| Compound | Space group | Case | Method | Remark | Result | experimental value |
|---|---|---|---|---|---|---|
| layered LiRhO2 | - | - | PET-OMAD-S (machine-learned potential) | - | elastic Debye temperature θD 438.1 K | - |
| tetragonal Mo2RuCu | P4mm | - | GGA-PBEsol | - | elastic Debye temperature θD 340.9 K | - |
| cubic NbWMo2 | Fm-3m | - | GGA-PBEsol | - | elastic Debye temperature θD 414.8 K | - |
| Cu3AgBr4 | Pm-3m | - | GGA-PBEsol | - | elastic Debye temperature θD 179.4 K; density of states within about 0.4 eV of the Fermi energy 0.330 states/eV per atom | - |
| D022 TaAl3 | - | - | GGA-PBEsol | - | elastic Debye temperature θD 521.0 K | - |
| hcp Mg | P63/mmc | - | GGA-PBEsol | - | elastic Debye temperature θD 390.3 K | Debye temperature = 406 K (calorimetric, low-temperature limit, low-temperature calorimetry) |
| cubic ordered SnSb0.75As0.25 | Pm-3m | - | GGA-PBEsol | doubtful | elastic Debye temperature θD 216.4 K | - |
| hexagonal PbHg2 | P6/mmm | - | GGA-PBEsol | - | elastic Debye temperature θD 79.01 K | - |
| tetragonal MoH2 | I4/mmm | fixed TiH2 cell | GGA-PBEsol | - | elastic Debye temperature θD 594.4 K | - |
| tetragonal IrRhAl2 | P4/mmm | (1+1) SL | r²SCAN | - | elastic Debye temperature θD 451.6 K | - |
| trigonal ordered Ge0.25Si0.75 | P3m1 | - | GGA-PBEsol | - | elastic Debye temperature θD 517.7 K | - |
| WHfSi | I4mm | - | GGA-PBEsol | - | elastic Debye temperature θD 324.0 K | - |
| wurtzite HgS | - | - | LDA | - | elastic Debye temperature θD 164.2 K | HgS (phase not stated): Debye temperature = 152 K (calorimetric, extrapolated to 0 K) |
| TaNbMo2 | Fm-3m | on the lattice of TaWMo2 | r²SCAN | - | elastic Debye temperature θD 366.9 K | - |
| orthorhombic Sr2CuO3 | Immm | - | GGA-PBEsol | - | elastic Debye temperature θD 448.6 K | Debye temperature = 470.8 K (calorimetric, relaxation calorimetry) |
| antifluorite Mg2Si | - | under biaxial strain of -0.8% in the (001) plane | GGA-PBEsol | - | elastic Debye temperature θD 579.1 K | unstrained Mg2Si (Fm-3m): Debye temperature = 450 K |